DFT results

HSE run on TlCl [Fm-3m], Pb substituting for Tl, 1 in 16 (remark: doubtful: it includes the strain energy of another functional's geometry) finished: energy of substitution = 1.35 eV
WC run on CdZn2Se2Te [Cm], neutral Zn vacancy (site 3 of 4), 36-atom cell, from the pure elements (remark: doubtful: it includes the strain energy of another functional's geometry) finished: E_f = 2.72 eV
GGA-PBEsol run on tetragonal Rh4Ru(001) [I4/m], 5.7-Å-thick slab finished: computed band gap = 0.00 eV
HSE run on Zr6Mn7 [R-3m], (10-11) surface, 12.5 Å film (remark: doubtful: it includes the strain energy of another functional's geometry) finished: surface energy γ = 2.22 J m⁻²
r²SCAN run on tetragonal Al6Ni3PtRu2 [P4/mmm], substitutional silver impurity at the ruthenium site, 1-in-8 replacement finished: lattice parameter along the a axis = 2.999 Å, average bond length at the dopant site (14 nearest neighbors) = 2.779 Å, relative change in volume per atom = 0.601 %
HSE run on LaAuAl [Imm2], (100) surface, 4.6 Å film finished: electron work function = 3.30 eV
r²SCAN run on Mg5Cu, (10-10) film, about 9 Å thick ({11-20} on the underlying hexagonal axes), with Ag for the outermost Mg finished: density of states N(E) averaged over approximately EF ± 0.2 eV = 0.356 states/eV per atom
HSE run on chalcopyrite copper gallium diselenide [I-42d] finished: computed widest band gap in the vicinity of the Fermi level = 1.355 eV, computed HOMO-LUMO gap = 1.355 eV [expt.: band gap = 1.68 eV (bulk)]
HISS run on hexagonal Ge4Ni6Sc [P-6m2], substitutional tin impurity at the germanium site (9-fold site), 1-in-12 replacement finished: density of states N(E) averaged over approximately EF ± 0.4 eV = 0.356 states/eV per atom
HSE run on monoclinic Cd7HgSe7Te [Cm] finished: computed widest band gap in the vicinity of the Fermi level = 1.004 eV, computed HOMO-LUMO gap = 1.004 eV
GGA-PBEsol run on η-AuSn4 [Ccce] finished: average volume per atom = 24.9 Å³ per atom [expt.: AuSn4 (Aea2): volume = 24.84 Å³/atom (diffraction)]
HISS run on tetragonal AuLa2Pt4Sn3 [P-4m2], neutral tin vacancy (5-fold site), supercell of 30 atoms finished: density of states N(E) averaged over approximately EF ± 0.4 eV = 0.438 states/eV per atom
r²SCAN run on monoclinic GaIn5Sb6 [Cm], substitutional bismuth impurity at the antimony site (site 4 of 6), 1-in-18 replacement finished: energy of substitution = 0.38 eV
r²SCAN run on orthorhombic MoW6(100) [Fmmm], 7.9-Å-thick slab finished: density of states N(E) averaged over approximately EF ± 0.2 eV = 0.812 states/eV per atom
GGA-PBEsol run on rhombohedral HoRbS2 [R-3m] (remark: not the ground state) finished: maximum site-projected spin moment = 3.819 Bohr magnetons
r²SCAN+D3(BJ)-ATM run on rhombohedral N4TiVZr2 [R3m] finished: average volume per atom = 10.5 Å³ per atom
GGA-PBEsol run on monoclinic In2Se6Ta3 [C2], neutral indium on the tantalum site (site 2 of 2), supercell of 33 atoms finished: density of states N(E) averaged over approximately EF ± 0.4 eV = 0.227 states/eV per atom
r²SCAN+SOC run on hexagonal InPtTh [P-62m] finished: density of states N(E) averaged over approximately EF ± 0.2 eV = 0.401 states/eV per atom
LDA run on monoclinic GeSe4Sn2 [C2/m] finished: average volume per atom = 24.7 Å³ per atom
PET-OMAD-S+D3(BJ) (machine-learned potential) run on Hg6TeS5 [P1] finished: bulk modulus = 37 GPa
HSE run on Mg6Se2STe3 [P31m] finished: formation energy = -1.21 eV/atom
r²SCAN+rVV10 run on tetragonal NbNi2Si2 [I4/mmm], substitutional cobalt impurity at the nickel site, 1-in-10 replacement finished: density of states N(E) averaged over approximately EF ± 0.4 eV = 0.475 states/eV per atom, near-EF spin polarization = -8.74 %, total spin magnetic moment of the cell = 2.389 Bohr magnetons, maximum site-projected spin moment = 1.044 Bohr magnetons
HISS run on orthorhombic AsGa2In3Sb4(100) [Imm2], 8.9-Å-thick slab finished: CBM depth below vacuum = 3.86 eV
PBEsol+DMFT run on Y2Cu2Te [P-6m2], Mn substituting for Cu (site 2 of 2), 12.5% Mn finished: largest local d moment surviving at long times in the paramagnet = 2.996 Bohr magnetons, highest instantaneous on-site magnetic moment of the d electrons = 3.259 Bohr magnetons
r²SCAN run on rhombohedral CoGaSe8V3 [R3m], substitutional phosphorus impurity at the selenium site (next to 1 Ga and 3 V), 1-in-16 replacement finished: total spin magnetic moment of the cell = 9 Bohr magnetons, maximum site-projected spin moment = 1.350 Bohr magnetons
PET-OMAD-S (machine-learned potential) run on Al2AsSb [Pm], In substituting for Al (site 1 of 6), 1 in 12 finished: energy of substitution = 0.40 eV
rev-vdW-DF2 run on trigonal H6LiMnTl2 [P-3m1] finished: density of states N(E) averaged over approximately EF ± 0.4 eV = 0.254 states/eV per atom, near-EF spin polarization = -98.63 %, maximum site-projected spin moment = 2.074 Bohr magnetons
r²SCANh run on triclinic BiInSb6Te12 [P1] (remark: doubtful) finished: computed widest band gap in the vicinity of the Fermi level = 0.528 eV, computed HOMO-LUMO gap = 0.528 eV
r²SCAN+SOC run on tetragonal HfP2Sc(110) [I4_1/amd], 3.7-Å-thick slab (remark: doubtful) finished: density of states N(E) averaged over approximately EF ± 0.2 eV = 0.493 states/eV per atom
r²SCAN+rVV10 run on monoclinic In6NiRh5(001) [P2/m], 20.5-Å-thick slab finished: density of states N(E) averaged over approximately EF ± 0.2 eV = 0.419 states/eV per atom
r²SCAN+rVV10 run on triclinic trinickel phosphide [P1] finished: density of states N(E) averaged over approximately EF ± 0.4 eV = 0.603 states/eV per atom
GGA-PBEsol run on monoclinic RuSeTe [P2_1/c] finished: computed lowest direct band-gap energy E_dir = 0.879 eV